Simulation summary

monoclinic BaPbHgO2I2 (Cm) / PBEsol (remark: doubtful: two programs disagree under PBEsol) / electron band mass: 0.67 m_0
tetragonal Nb2MoWSe10 (P-4m2) / mBEEF / calculated Eg: 0.0 eV
tetragonal Ni5LiP (P4/mmm), +1.5% uniaxial strain along [110] / r2SCAN+rVV10 / calculated Eg: 0.0 eV
tetragonal Nb2VW (P4/mmm) / r2SCAN (remark: without LO-TO splitting) / highest-frequency Γ mode without LO–TO splitting: 259 1/cm
cassiterite (SnO2) / rigid-ion Morse (force field) / K0: 214 GPa [measured: bulk modulus 212.3 GPa (single crystal, 298 K, ultrasonic pulse superposition)]
tetragonal Be4CdTe5 (I-4m2) / PBEsol / K0: 56 GPa
tetragonal PtCoGeSi (P4mm), on the lattice of PtTiGeSi / rSCAN / magnetization M: 0.2 μB per atom
monoclinic YbPt5 (Cm) / HSE06 / calculated Eg: 0.0 eV
Al4GeO4 (Cmc21) / HSE06+BSE / power reflection coefficient at 589 nm: 13.64 % / refractive index n (λ = 589 nm): 2.171
tetragonal La2Mn3ZnSn4 (P-4m2) / PBEsol+DMFT (remark: not the ground state) / largest long-lived d-shell local moment in the paramagnetic state: 3.431 μ_B / largest instantaneous d-electron local moment: 3.591 μ_B
trigonal Sr3Au2Zn2As4 (P-3m1) / r2SCAN / density of states within about 0.4 eV of the Fermi energy: 0.065 states/eV per atom
PbHgSSe (Cm) / PBEsol0 / calculated Eg: 0.9 eV